{"compound": "Y3Pt2AuZn3", "space_group": "P-62m", "method": "r2SCAN+SOC", "remark": "doubtful: it includes the strain energy of another functional's geometry", "formation energy per atom [eV per atom]": -0.94}
{"compound": "InSbS₂Se", "space_group": "P2₁/m", "system": "free-standing 2D crystal, 1-layer", "method": "rVV10", "conduction band minimum below the vacuum level [eV]": 4.46}
{"compound": "Cd₃S₂Te", "space_group": "P6₃mc", "system": "Ga atom occupying a Cd lattice site (next to 1 S and 3 Te), site fraction 1/18", "method": "HSE06 hybrid DFT", "theoretical largest gap near E_F [eV]": 0.450, "theoretical highest occupied to lowest unoccupied eigenvalue gap [eV]": 0.000}
{"compound": "NiAl2O4", "space_group": "I41/amd", "system": "Ta substituting for Al, 1 in 8", "method": "HSE06 hybrid DFT", "N(E) within ~0.4 eV of E_F [states/eV per atom]": 0.017, "net spin magnetization integrated over the cell [μB]": 6, "largest single-site spin moment (m_max) [μB]": 1.632}
{"compound": "Pt₂Cu₃(001)", "space_group": "P4₂/m", "system": "film 7.6 angstroms in thickness", "method": "MEAM (force field)", "γ_surf [J/m^2]": 1.81}
{"compound": "Rb2TeBr4I2", "space_group": "I4/m", "method": "PET-MAD-S 1.6+D3(BJ) (machine-learned potential)", "softest optical mode frequency at q = 0 (negative if unstable) [1/cm]": 22.24}
{"compound": "Ag₃CuAl₂", "space_group": "P3m1", "system": "Ga atom occupying an Al lattice site (site 2 of 2), site fraction 1/8", "method": "HSE06 hybrid DFT", "energy of substitution [eV]": 0.08}
{"compound": "HP2-SiS2", "space_group": "P21/c", "system": "W substituting for Si (site 1 of 3), 1 in 12", "method": "OFR2", "remark": "doubtful: it includes the strain energy of another functional's geometry", "energy of substitution [eV]": 2.22}
{"compound": "MnFe₇(100)", "space_group": "I4/mmm", "system": "film 5.9 angstroms in thickness", "method": "HSE06 hybrid DFT", "theoretical E_g [eV]": 0.00}
{"compound": "Au₆Zn₈Ga", "space_group": "R3̄", "method": "PET-OMAD-S (machine-learned potential)", "volume [Å3/atom]": 17.0}
{"compound": "Sc5Sb4S", "space_group": "Immm", "method": "r2SCAN meta-GGA", "N(E) within ~0.4 eV of E_F [states/eV per atom]": 0.279}
{"compound": "Ti₂TaMoAl₈", "space_group": "Pmm2", "system": "Hg atom occupying an Al lattice site (site 3 of 8), site fraction 1/16", "method": "WC", "remark": "doubtful: it includes the strain energy of another functional's geometry", "energy of substitution [eV]": 0.61}
{"compound": "CrB-type nickel monoboride", "system": "S atom occupying a B lattice site, site fraction 1/12", "method": "HSEsol", "N(E) within ~0.4 eV of E_F [states/eV per atom]": 0.238}
{"compound": "NbCrMo₄", "space_group": "P2/m", "method": "r2SCAN meta-GGA", "volume [Å3/atom]": 15.3}
{"compound": "Cu₃Sn", "space_group": "P6₃/mmc", "system": "W atom occupying a Cu lattice site, site fraction 1/18", "method": "r2SCAN+SOC", "N(E) within ~0.4 eV of E_F [states/eV per atom]": 0.337}
{"compound": "Ga₄BAs₅", "space_group": "R3m", "system": "neutral Ga vacancy defect (site 3 of 4), 70-atom simulation cell, with respect to the elemental phases", "method": "HSE06 hybrid DFT", "remark": "doubtful: it includes the strain energy of another functional's geometry", "ΔE_f [eV]": 3.76}
{"compound": "tetragonal calcium titanium trioxide perovskite", "method": "HSE06 hybrid DFT", "theoretical E_g [eV]": 3.82, "experimental value": "CaTiO3 (Pnma): band gap 3.51 eV (powder, 295 K, UV-vis)"}
{"compound": "Sc₆SnPbS", "space_group": "P3m1", "method": "SOGGA", "volume [Å3/atom]": 21.3}
{"compound": "CaHfO3", "space_group": "R-3", "system": "(11-20) surface, 8.3 Å film", "method": "r2SCAN meta-GGA", "γ_surf [J/m^2]": 1.40}
{"compound": "ScZr3Rh12", "space_group": "P4/mmm", "system": "neutral Zr-on-Rh antisite (site 4 of 5), 32-atom cell", "method": "vdW-DF3-opt1", "N(E) within ~0.4 eV of E_F [states/eV per atom]": 0.831}
{"compound": "ZrTi₂MoZn₂", "space_group": "Cmmm", "method": "r2SCAN meta-GGA", "ρ_calc [g/cm3]": 6.911, "average nearest-neighbor distance [Å]": 2.735, "cell parameter a [Å]": 4.506, "lattice constant b [Å]": 13.38, "lattice parameter c [Å]": 3.297, "mean bond length at the Ti site for 14-fold coordination [Å]": 2.965}
{"compound": "ScFe₄As₂(100)", "space_group": "P4₂/mnm", "system": "film 3.5 angstroms in thickness", "method": "HSE06 hybrid DFT", "theoretical E_g [eV]": 0.00}
{"compound": "Ge8S3Se4Te", "space_group": "Pm", "system": "neutral Se-on-S antisite (site 3 of 3), 32-atom cell", "method": "MS1", "theoretical largest gap near E_F [eV]": 0.934, "theoretical highest occupied to lowest unoccupied eigenvalue gap [eV]": 0.934}
{"compound": "LiAlSe₂ (lithium aluminum diselenide)", "space_group": "I4̄2d", "system": "(110) facet, film 8.3 angstroms in thickness", "method": "PET-OMat-S (machine-learned potential)", "γ_surf [J/m^2]": 0.45}